Crystal  Space group  Method  Mean atomic volume [Å^3/atom]  experiment
lithium hydroxide (LiOH)  R3m  r2SCAN  7.6  LiOH (P4/nmm): volume = 9.08 Å³/atom (diffraction)